Calculated properties

## SrPbCu2O2S2 (space group P3m1)
r²SCAN results
remark: doubtful: it includes the strain energy of another functional's geometry
formation energy per atom: -1.14 eV/atom

## zinc-blende beryllium selenide, +2.4% biaxial strain in the (111) plane
HSE06 results
calculated E_gap: 3.43 eV
measured: unstrained BeSe (F-43m): band gap 4.2 eV

## MgZn5Te6 (space group P3m1, no. 156), -1.6% biaxial strain in the (10-10) plane
PBEsol results
remark: doubtful
one-third of the trace of the high-frequency dielectric tensor: 8.344
zero-frequency electronic refractive index (directional average): 2.889

## Si2Ge3C (space group Imm2, no. 44)
PBEsol results
formation energy per atom: 0.30 eV/atom

## 2H-tungsten diselenide, +1.5% shear strain between [11-20] and [0001]
PET-OMat-S+D3(BJ) (machine-learned potential) results
strain energy per atom: 0.234 meV atom⁻¹
tangential stress: 0.244 GPa

## CsSrH2F (space group P4/mmm, no. 123)
SOGGA results
B0: 27 GPa

## RbCdBiBr3Cl3 (space group P1)
PBEsol results
lowest ω_opt(Γ) (< 0 if imaginary): 25.92 cm⁻¹
one-third of the trace of the high-frequency dielectric tensor: 3.383
zero-frequency electronic refractive index (directional average): 1.839

## AgSn2Bi3 (space group Cc)
r2SCAN+rVV10 results
formation energy per atom: 0.17 eV/atom

## CSi5 (space group C2/m)
MACE-MPA-0 (machine-learned potential) results
remark: doubtful: it relaxed to a cell whose proportions differ from the given one's by over 8%
mean atomic volume: 16.5 Å³/atom

## magnesium germanium nitride (space group I-42d, no. 122)
HSE06 results
calculated E_gap: 3.99 eV
measured: MgGeN2 (Pna21): band gap 4.28 eV (film, optical transmittance)

## Ni4MgSb (space group C2/m, no. 12), on the lattice of Ni4ZnSb
r²SCAN results
remark: without LO-TO splitting
maximum zone-center phonon frequency (no LO-TO splitting): 398 cm⁻¹

## A15 trimolybdenum silicide (space group Pm-3n, no. 223)
HSE06 results
mean atomic volume: 14.3 Å³/atom
measured: volume 14.61 Å³/atom (diffraction)

## Nb3B4 (space group Immm, no. 71)
optPBE-vdW results
DOS within ~0.2 eV of EF: 0.314 states/eV per atom

## MgZr2Ti (space group P4/mmm, no. 123)
PBEsol results
calculated E_gap: 0.00 eV

## La3GaC (space group Pm-3m, no. 221)
PET-OMat-S (machine-learned potential) results
B0: 55 GPa

## B3 magnesium telluride, -0.8% biaxial strain in the (001) plane
PBEsol results
mean atomic volume: 33.2 Å³/atom
measured: unstrained MgTe (P63mc): volume 32.42 Å³/atom (diffraction)

## Nb3Si5As (space group C2, no. 5), on the lattice of Nb3Ge5As
PBEsol results
remark: without LO-TO splitting
maximum zone-center phonon frequency (no LO-TO splitting): 351 cm⁻¹

## half-Heusler TiCoAs
LDA results
mean atomic volume: 13.8 Å³/atom

## HfPtPd2 (space group I4/mmm, no. 139)
HSE06 results
calculated E_gap: 0.00 eV

## ScCuS2 (space group P3m1, no. 156)
rSCAN results
calculated Eg^dir: 1.789 eV
measured: smallest direct gap 2.3 eV (optical absorption)

## Cl (space group R-3m)
HSE06+D3 results
mean nearest-neighbour distance: 1.967 Å
length of lattice vector a: 4.101 Å
c lattice constant: 14.00 Å
d_avg (Cl site to first-shell neighbours): 1.967 Å

## ordered AlP0.25As0.75 (space group P-4m2, no. 115)
PBEsol+D3(BJ) results
transverse sound velocity vt of the polycrystalline aggregate: 3.431 km/s
θD from elastic constants: 407.9 K

## Mo3Ni (space group Cmmm, no. 65)
PBEsol results
DOS within ~0.2 eV of EF: 0.815 states/eV per atom
average electron speed at the Fermi level: 4.620 10⁵ m/s
G_VRH: 97.16 GPa
isotropic Young's modulus in the Voigt–Reuss–Hill (VRH) scheme: 260.0 GPa
ħω_p (directional average): 6.822 eV
direction-averaged ρλ: 6.393 10⁻¹⁶ Ω m²

## In2Au2Sn (space group P-3m1, no. 164)
mBEEF results
remark: doubtful
DOS within ~0.2 eV of EF: 0.359 states/eV per atom

## CaAgSb (space group P63mc)
SCAN+rVV10 results
mean atomic volume: 24.3 Å³/atom
measured: CaAgSb (Pnma): volume 24.75 Å³/atom (diffraction)

## NaCl-type rubidium iodide
HSE06 results
calculated E_gap: 4.92 eV
measured: band gap 6.1 eV (rocksalt)

## NiPd3Si8 (space group Pm-3m)
HSEsol results
remark: doubtful
DOS within ~0.4 eV of EF: 0.242 states/eV per atom

## SrAlAuS3 (space group Cmcm)
PBEsol results
reciprocal of the direction-averaged inverse hole effective mass: 0.777 m₀

## AgCu2Sn2 (space group P-6m2), on the lattice of PdCu2Sn2
PBEsol results
DOS within ~0.2 eV of EF: 0.368 states/eV per atom
ħω_p (directional average): 6.729 eV
Drude plasma frequency for light polarized in the basal plane: 7.089 eV
bare c-axis plasma frequency ωp,c: 5.945 eV
direction-averaged ρλ: 10.52 10⁻¹⁶ Ω m²
basal-plane ρλ: 9.834 10⁻¹⁶ Ω m²

## NaLaIn2Cl6 (space group R3)
MS0 results
mean atomic volume: 31.7 Å³/atom

## ScHOSe (space group P21/m, no. 11), on the lattice of YHOSe
r²SCAN results
static relative permittivity: 25.8

## CdIn2GeO6 (space group R-3, no. 148)
PBEsol results
reciprocal of the direction-averaged inverse hole effective mass: 1.618 m₀
G_VRH: 63.29 GPa
isotropic Young's modulus in the Voigt–Reuss–Hill (VRH) scheme: 165.5 GPa
elastic constant C11: 280.3 GPa
elastic constant C12: 135.0 GPa